## cubic perovskite RbMgCl3, (110) plane strained biaxially by +0.5%
PET-OMAD-S+D3(BJ) (machine-learned potential) results
volume: 24 Å³/atom
expt.: unstrained RbMgCl3 (P63/mmc): volume = 25.54 Å³/atom (diffraction)

## KNaIn2I4 (P2/m)
PBEsol results
elastic Debye temperature: 122.0 K

## ordered In0.6Al0.4Sb (I-4m2, no. 119)
HSE06 results
density: 5.120 g/cm³
mean distance to the nearest neighbour: 2.755 Å
lattice constant a: 4.527 Å
lattice constant c: 31.89 Å
mean distance from the Sb site to its 4 nearest neighbours: 2.770 Å

## Nb3Ru6MnFe2 (Immm, no. 71)
r²SCAN results
mean distance from Mn to its 8 nearest neighbours: 2.693 Å

## Ti6Mn3TlIn2 (Cmmm, no. 65)
MACE-MPA-0 (machine-learned potential) results
remark: doubtful: it relaxed to a cell whose proportions differ from the given one's by over 8%
formation energy: -0.2 eV/atom

## Cu4TiTe4 (I-42m)
r²SCAN results
lattice constant a: 5.956 Å
lattice constant c: 12.06 Å
density: 6.308 g/cm³
mean distance to the nearest neighbour: 2.570 Å
shortest distance from Cu to its first shell of neighbours: 2.549 Å
longest distance from Cu to its first shell of neighbours: 2.852 Å

## In5PAs2Sb2 (Imm2)
HSE06 results
calculated smallest direct gap: 0.277 eV

## V2Ir3Ga (P4/mmm)
TM results
volume: 14 Å³/atom

## zinc-blende MgSe (F-43m, no. 216), (110) plane strained biaxially by -0.75%
PBEsol results
volume: 26 Å³/atom

## ordered Sc0.6Ga0.2Al0.2N (I4mm, no. 107)
LDA results
formation energy: -1.7 eV/atom

## Mn3Pb (P4mm, no. 99)
HSE06 results
bulk modulus: 57 GPa

## W3Mo2Ru (P4/mmm, no. 123)
r²SCAN results
volume: 15 Å³/atom

## SrCu2SiSSe3 (P1, no. 1)
HSE06 results
calculated band gap: 2.3 eV

## LiZn2GaO4 (I-42m, no. 121)
PBEsol results
elastic constant C13: 105.1 GPa
elastic constant C33: 151.4 GPa
elastic constant C44: 70.93 GPa
Poisson's ratio (Hill average): 0.337
longitudinal speed of sound in a polycrystal: 5.868 km/s
transverse speed of sound in a polycrystal: 2.913 km/s

## ordered ScSb0.5As0.5 (P4/mmm, no. 123)
PET-OMAD-S (machine-learned potential) results
bulk modulus: 76 GPa

## Bi12SnO20 (I23, no. 197)
MACE-MPA-0 (machine-learned potential) results
bulk modulus: 44 GPa